Computed values

compound & space group & system & functional & remark & result & experimental value \\
\hline
SnGe3O8 & P2 & -1% uniaxial strain along [001] & PBEsol & - & longest distance from O to its first shell of neighbours 2.104 Å; mean transverse strain 0.315 % & - \\
Cu₂CdTiTe₄ & I4̄2m, No. 121 & - & PBE & - & volume 29.7 Å³ per atom & - \\
K₃TaO₈ & I4̄2m, No. 121 & ε_biax = +1.5% in the (001) plane & HSE06@PBE & - & calculated band gap 5.61 eV & - \\
YSc₃As₄ & R3̄m, No. 166 & - & PBEsol & - & volume 20.8 Å³ per atom & - \\
SrSnO₃ & Imma, No. 74 & ε_biax = -0.75% in the (001) plane & PBE & - & energy relative to the unstrained cell 1.371 meV/atom; mean in-plane stress, positive in tension -1.994 GPa & - \\
MgZnSe₂ & P3m1, No. 156 & - & PET-OMat-S+D3(BJ) (machine-learned potential) & - & shear modulus (Hill average) 19.25 GPa; Young's modulus (Hill average) 51.74 GPa; elastic constant C11 82.56 GPa; elastic constant C12 44.56 GPa; elastic constant C13 36.68 GPa; elastic constant C33 96.48 GPa & - \\
Sc₈AlInN₁₀ & P2/m, No. 10 & (001) plane strained biaxially by +4.5%, remaining dimensions unchanged & LDA & - & mean in-plane stress, positive in tension 21.04 GPa & - \\
antifluorite K₂ReBr₆ & - & ε_biax = +1.2% in the (001) plane & r2SCAN & not the ground state & net magnetic moment 0.33 μB per atom & - \\
SnC & Fm3̄m, No. 225 & - & PW91 & - & density of states within about 0.2 eV of the Fermi level 0.500 states/eV per atom; mean Fermi velocity 6.752 10⁵ m/s & - \\
ZrAu & Pm-3m & - & PBEsol & - & calculated band gap 0.00 eV & - \\
LaBC & I4mm, No. 107 & - & LDA & - & density of states within about 0.2 eV of the Fermi level 0.579 states/eV per atom; mean Fermi velocity 3.165 10⁵ m/s & - \\
HfTiCl8 & P2 & -1.5% uniaxial strain along [001] & HSE06 & - & calculated band gap 3.68 eV & - \\
Ba₃SrNb₂O₉ & P3̄m1, No. 164 & ε_biax = +3% in the (0001) plane & LDA & - & mean electron effective mass 0.68 electron masses & - \\
InGaO₃ & Cm, No. 8 & - & SevenNet-l3i5+D3(BJ) (machine-learned potential) & - & volume 12.4 Å³ per atom & InGaO3 (P63/mmc): volume 11.42 Å³/atom (diffraction) \\
LuScTa₂O₈ & P2, No. 3 & - & PBEsol & - & calculated smallest direct gap 4.061 eV & - \\
Sn₂GeSTe₂ & P3m1, No. 156 & - & GLLB-SC & - & calculated smallest direct gap 0.332 eV & - \\
Pb₂ZrNbO₆ & P4/mmm, No. 123 & - & SevenNet-0 (machine-learned potential) & - & elastic constant C44 41.28 GPa; Poisson's ratio (Hill average) 0.338; longitudinal speed of sound in a polycrystal 5.454 km/s; transverse speed of sound in a polycrystal 2.701 km/s; elastic Debye temperature 370.9 K & - \\
Cs2Pb2Br3I3 & Pmm2 & - & r2SCAN & doubtful: it includes the strain energy of another functional's geometry & formation energy -1.44 eV per atom & - \\
PtSi₅C₅Sn & P3m1, No. 156 & - & LDA & doubtful: it includes the strain energy of another functional's geometry & formation energy 0.02 eV per atom & - \\
RbNiCl₃ & P6₃/mmc, No. 194 & - & HSE06 & - & largest spin moment on one atom 1.625 μB & ordered moment 1.6 μB (for Ni, extrapolated to 0 K) \\
Mn₂CoPdNi₄ & Pmmm, No. 47 & same cell size and shape as Mn₂PtPdNi₄ & PBEsol & - & mean distance to the nearest neighbour 2.530 Å; mean distance from the Co site to its 12 nearest neighbours 2.538 Å & - \\
MgZnO₂ & Pmn2₁, No. 31 & [001] axis strained uniaxially by -2.4% & HSE06 & - & calculated band gap 3.40 eV & Mg0.5Zn0.5O (alloy): band gap 4.5 eV (film, metastable solid solution) \\
Rb₂LiRhCl₆ & P3̄m1, No. 164 & - & PET-MAD-S 1.6 (machine-learned potential) & - & volume 25.3 Å³ per atom & - \\
Sc₄InAlN₆ & Cm, No. 8 & - & PBEsol & - & hole mass (harmonic mean over directions) 0.706 m_e & - \\